How well do first-principles methods describe Eu2B5O9Br (Pnn2)?

### Density
| source | value | notes |
|---|---|---|
| r²SCAN | 4.55 g/cm³ | calculated |
| experiment | 4.53 g/cm³ | single crystal, measured density |

### Volume
| source | value | notes |
|---|---|---|
| r²SCAN | 12.48 Å³/atom | calculated |
| experiment | 12.48 Å³/atom | diffraction |